With r2SCAN, we obtain for La3Pt2Si [No. 63] a computed band gap of 0.00 eV. Calculations on KTl2InF6 [Fm-3m] with HSE06 yield a volume of 19.5 Å³/atom. Calculations on KLi2As [No. 59] with HSE06 yield a computed band gap of 1.37 eV. With r2SCAN, we obtain for BaNb5O8 [No. 83] a net magnetic moment of 0.00 μB/atom. Calculations on BaMg2(AsO4)2 [No. 148] (temperature: 300) with Boltzmann equation in r²SCAN yield a mean lattice thermal conductivity at 300 K by the Boltzmann equation in r2SCAN of 3.37 W/(m K), a lattice thermal conductivity in r2SCAN at 300 K in the worst direction of 1.68 W/(m K), a ratio of the lattice thermal conductivity in r2SCAN at 300 K in the best direction to that in the worst of 2.5, a mean width of the phonons, as a share of their frequency, in r2SCAN at 300 K of 2.2 % and a share of the lattice thermal conductivity that is tunnelling between modes at 300 K by the Boltzmann equation in r2SCAN of 10 %. With r2SCAN, we obtain for tin(II) selenide [No. 198] a density of 5.72 g/cm³, an energy above competing phases of 43 meV/atom and a cohesive energy of 3.31 eV/atom. When SnSe (Pnma) is measured, the cohesive energy is 619 kJ/mol (heats of formation). When SnSe (orthorhombic, Pnma) is measured, the density is 6.18 g/cm³. Calculations on KNbSiO5 [No. 8] with r2SCAN yield a net magnetic moment of 0.00 μB/atom. With a switching path (energies and Berry phases in r²SCAN), we obtain for NaNbMoO6 [R3] an ideal switching field of 7.5 MV/cm. Calculations on CdAlF5 [No. 71] with r²SCAN+rVV10 yield a density of 4.30 g/cm³, an energy above competing phases of 41 meV/atom and a cohesive energy of 4.63 eV/atom. Calculations on demicheleite-(Cl) (bismuth sulfide chloride) with r²SCAN+rVV10 yield a density of 5.95 g/cm³, an energy above competing phases of -36 meV/atom and a cohesive energy of 3.14 eV/atom. In the lab, it shows a density of 6.04 g/cm³ (298 K, X-ray). With r2SCAN, we obtain for cubic lithium cesium molybdate a computed band gap of 4.91 eV. In experiments on it, the optical gap is 4.2 eV (single crystal, optical absorption edge). Calculations on TlTaTe2 [No. 187] with r2SCAN yield a formation energy of -0.32 eV/atom. With r2SCAN, we obtain for KAgCl2 [R-3m] a net magnetic moment of 0.00 μB/atom. With r2SCAN, we obtain for BeSnF4 [No. 11] a net magnetic moment of 0.00 μB/atom. With r²SCAN, of the electrons alone, at long wavelengths, we obtain for sodium zinc fluoride [No. 161] a refractive index of 1.470 and a birefringence of 0.000. Experiment gives NaZnF3 (Pnma) a refractive index of 1.44 (powder, at 589 nm, grain immersion in white light). With r²SCAN+rVV10, we obtain for YOS [P-3m1] a density of 4.27 g/cm³, an energy above competing phases of 186 meV/atom and a cohesive energy of 6.21 eV/atom.